- TaFe3 (Fm-3m): WC DOS near EF (about ±0.2 eV) 0.506 states/eV per atom, mean Fermi velocity ⟨vF⟩ 3.315 10⁵ m/s, spin polarisation in the vicinity of the Fermi level 10.13 %, shear modulus (VRH average) 86.68 GPa, E_Hill 231.3 GPa, c11 311.8 GPa
- Fe2CoPd5 (#123), +1.5% biaxial strain in the (100) plane: WC magnetic moment per atom 1.2 μB/atom
- HgZnBiBr (#156), on the lattice of HgZnBiI: LAK DOS near EF (about ±0.2 eV) 0.194 states/eV per atom, mean Fermi velocity ⟨vF⟩ 3.169 10⁵ m/s
- ordered W0.5Mo0.5S2 (#187), +1% biaxial strain in the (0001) plane: GW (G0W0@PBE) theoretical E_gap 1.2 eV; vs observed: unstrained W0.5Mo0.5S2 (alloy, P63/mmc): band gap 1.4 eV (photoluminescence at ambient conditions)
- MnCoP (#62), -2.25% biaxial strain in the (001) plane, other dimensions held: MACE-MPA-0 (machine-learned potential) strain-induced change in total energy 11.55 meV/atom, average in-plane normal stress (+ tensile, − compressive) -7.538 GPa
- trigonal Se (P3221): rVV10 volume per atom 27 Å³/atom; vs observed: volume 26.10 Å³/atom (diffraction)
- MgGeZnO3 (#156): DFT (PBEsol) enthalpy of formation -1.6 eV/atom
- Ge2SnN4 (R3m): DFT (PBEsol) electron effective mass 0.12 m₀
- TiSnSe4, 2D form, +2.4% biaxial strain in its plane: DFT (PBEsol) electron work function 6.0 eV
- BaTaO3 (#221): DFT-LDA (remark: doubtful) DOS near EF (about ±0.2 eV) 0.220 states/eV per atom
- CsCl-type RuTi: WC volume per atom 14 Å³/atom; vs observed: volume 14.42 Å³/atom (diffraction)
- GeTe, sheet: HSE06@PBE valence band maximum below the vacuum level 4.1 eV